Computed values

formula & space group & case & theory & remark & result & experiment \\
\hline
Ni5Ag3In4 & P3m1 & +4.5% uniaxial strain along [11-20], other dimensions held & r²SCAN & doubtful & E(ε) − E(0) 17.06 meV atom⁻¹ & - \\
tetragonal LaAu6Si2 (lanthanum gold silicide) & P4/mmm & - & rev-vdW-DF2+U & - & calculated band gap Eg 0.00 eV & - \\
HfW4Si3C8 & P3m1 & - & GGA-PBEsol & - & formation enthalpy 0.31 eV per atom & - \\
orthorhombic intermetallic Fe2CoNi5 & Pmmm & - & r²SCAN & - & net spin moment 1.40 μB per atom & - \\
tetragonal intermetallic CrCo4Ga3 & P4/mmm & under 4 GPa pressure & GGA-PBEsol & - & net spin moment 0.43 μB per atom & CoCr0.25Ga0.75 (alloy) at ambient pressure: saturation moment per atom 0.35 μB (0 K, quenched, bulk magnetic measurements) \\
monoclinic Li2Au2SeS & C2/m & +1% (010) biaxial strain, out-of-plane dimension fixed & r²SCAN & - & E(ε) − E(0) 0.804 meV atom⁻¹; average of the two in-plane principal stresses (tension taken as positive) 0.626 GPa & - \\
cubic intermetallic CaCu4In & F-43m & (110) biaxial strain, ε = +2% & r²SCAN & - & average volume per atom 15.9 Å³ per atom & - \\
monoclinic Cu2SiTe3 & Cm & - & r²SCAN & - & electronic density of states near the Fermi level (within about 0.4 eV) 0.315 states/eV per atom & - \\
fct CoPt & - & - & HSE & - & electronic density of states near the Fermi level (within about 0.2 eV) 0.390 states/eV per atom; spin polarization around the Fermi energy -44.58 %; maximum local spin moment 2.310 μ_B & ordered moment 1.7 μB (for Co, on a powder) \\
hexagonal Pt2B (platinum boride) & P63/mmc & - & HSE & - & calculated band gap Eg 0.00 eV & - \\
tetragonal Mg2Au5P2 (magnesium gold phosphide) & P4/mmm & - & r2SCAN+rVV10 & - & average volume per atom 17.6 Å³ per atom & - \\
trigonal intermetallic FePtPd2 & P3m1 & up-up-down-down spin configuration & r²SCAN & - & net spin moment 0.00 μB per atom & - \\